Computed values

* Pd2Sm4CaSb in I4/mcm: r2SCAN (remark: 4f levels left out) computed band gap 0.00 eV
* YAlO3 in Cmcm: r2SCAN computed band gap 3.54 eV
* Rb3WO4F in P63mc: DD-r2SCANH with spin-orbit coupling computed band gap 8.52 eV
* CuYOSe in R-3m: r2SCAN+rVV10 computed band gap 1.39 eV [expt.: CuYOSe (tetragonal, P4/nmm): optical gap = 2.58 eV (powder, direct, diffuse reflection)]
* TiTaS4 in Cm: r2SCAN+rVV10 computed band gap 0.00 eV
* BPSe2S2 in P-4: GW (G₀W₀@r2SCAN) computed band gap 2.91 eV
* SmNbO4 in C2/c: r2SCAN (remark: 4f levels left out) computed band gap 4.17 eV [expt.: band gap = 4.95 eV (monoclinic fergusonite, powder, UV-vis diffuse reflectance)]
* Ca2Ru2Al in Immm: r2SCAN computed band gap 0.00 eV